Computed values

FeRh₂Ni (No. 187), on the lattice of FeCo2Ni
functional: DFT (PBEsol)
remark: doubtful
spin polarization P close to the Fermi level: 38.34 %

ordered AlAs₀.₅Sb₀.₅ (No. 156)
functional: PET-OMat-S+D3(BJ) (machine-learned potential)
lowest optical phonon frequency at Γ (imaginary shown as negative): 52.75 cm⁻¹

InGa3N4 (Pm), +2% uniaxial strain along [010]
functional: DFT (PBE)
average electron effective mass: 0.10 m0

HfCo₆Si₂Ge₄ (No. 187)
functional: optB88-vdW
V/N: 12.9 Å³/atom

ordered InP₀.₄As₀.₆ (No. 44)
functional: DFT (PBE)
lowest optical phonon frequency at Γ (imaginary shown as negative): 45.10 cm⁻¹

PtCuAl (F-43m)
functional: EAM (force field)
compression modulus: 138 GPa

Ga2AlAsSb2 (Imm2), -2% biaxial strain in the (001) plane
functional: MS2
V/N: 25.9 Å³/atom

TaAs (No. 109), -2.25% biaxial strain in the (001) plane
functional: SevenNet-0+D3(BJ) (machine-learned potential)
remark: without LO-TO splitting
highest-frequency Γ mode without LO–TO splitting: 241 cm⁻¹
experimental value: unstrained TaAs (non-centrosymmetric body-centred tetragonal, I41md): highest zone-centre phonon = 260.9 cm⁻¹ (single crystal, 300 K, polarized Raman scattering)

In₃PAsSb (No. 8)
functional: MS2
V/N: 29.4 Å³/atom

MnCoPd₃Ni₃ (No. 115), +0.5% biaxial strain in the (001) plane
functional: PET-OMat-S (machine-learned potential)
E_strained − E_unstrained: 0.412 meV atom⁻¹
mean in-plane stress (negative in compression): 1.005 GPa

In₂AlN₂As (No. 6), +1.6% biaxial strain in the (010) plane, other dimensions held
functional: DFT (PBEsol)
⟨dNN⟩: 2.149 angstrom
shortest N–neighbor distance in the first coordination shell: 1.924 angstrom
first-shell N bond distance (max.): 2.514 angstrom

ordered Ni₂Si₀.₅Ge₀.₅O₄ (No. 216)
functional: DFT-LDA
remark: doubtful: the gap is so narrow that the bands may be inverted
average electron effective mass: 0.62 m0

NbWGe2Si2 (Cm), +2% biaxial strain in the (001) plane, other dimensions held
functional: PBE+SOC
N(E) within ~0.2 eV of EF: 0.277 states/eV per atom

Rb2TaNbO6 (Fm-3m)
functional: DFT-LDA
calculated lowest direct band-gap energy E_dir: 1.645 eV

IrNi₃Si₄ (No. 6)
functional: DFT (PBEsol)
N(E) within ~0.2 eV of EF: 0.267 states/eV per atom

AgCu₃Ni₂Sn₂ (No. 38)
functional: DFT (PBE)
V/N: 14.8 Å³/atom

ordered In₀.₄Ga₀.₆P (No. 5)
functional: GFN1-xTB (tight binding)
compression modulus: 72 GPa

NiCo₅Pd₂ (No. 156), -1.5% biaxial strain in the (0001) plane
functional: MACE-MPA-0 (machine-learned potential)
V/N: 12.0 Å³/atom

C (No. 166)
functional: DFT-LDA
remark: without LO-TO splitting
highest-frequency Γ mode without LO–TO splitting: 1640 cm⁻¹
experimental value: C (diamond, Fd-3m): highest zone-centre phonon = 1332.3 cm⁻¹ (triply degenerate, only first-order mode, Raman)

LaPb₂TaO₆ (No. 38)
functional: r2SCAN+rVV10
formation energy: -2.47 eV atom⁻¹

half-Heusler TiNiSi, -2.4% biaxial strain in the (110) plane
functional: PET-MAD-S 1.6 (machine-learned potential)
V/N: 13.6 Å³/atom
experimental value: unstrained TiNiSi (Pnma): volume = 13.19 Å³/atom (diffraction)

Mg₂ZnO₃ (No. 12), -3% biaxial strain in the (010) plane
functional: TPSS
calculated lowest direct band-gap energy E_dir: 3.525 eV

Ba₃HfSn₂O₉ (No. 123)
functional: SCAN
average electron effective mass: 0.27 m0

Ga2AlPAs2 (I-4m2)
functional: DFT (r2SCAN)
formation energy: -0.52 eV atom⁻¹

clinopyroxene MgGeO₃, +2.4% uniaxial strain along [001]
functional: DFT (PBEsol)
hole effective mass (harmonic mean over directions): 2.056 m0
E_strained − E_unstrained: 3.710 meV atom⁻¹
tension-positive uniaxial stress: 4.895 GPa

Cs₂FI (No. 166), at 3 GPa
functional: DFT (PBE)
remark: without LO-TO splitting
highest-frequency Γ mode without LO–TO splitting: 161 cm⁻¹

HfP₂S₆ (No. 43), +1% biaxial strain in the (001) plane
functional: TPSS
remark: doubtful
average electron effective mass: 1.75 m0

MgZn₂O₃ (No. 156)
functional: DFT (PBEsol)
V/N: 11.9 Å³/atom

SnZnSe2, sheet
functional: DFT (PBEsol)
hole effective mass (harmonic mean over directions): 0.227 m0

AgPS₂ (No. 148)
functional: PET-MAD-S 1.6 (machine-learned potential)
V/N: 21.5 Å³/atom

CdSiO₃ (No. 12), -1.5% biaxial strain in the (100) plane
functional: DFT (PBE)
calculated lowest direct band-gap energy E_dir: 2.150 eV
experimental value: unstrained CdSiO3 (P21/c): band gap = 5.1 eV (powder, 10 K, synchrotron UV-VUV luminescence excitation edge)

WVO₄ (No. 65), spins alternating (110) planes
functional: vdW-DF2
V/N: 11.4 Å³/atom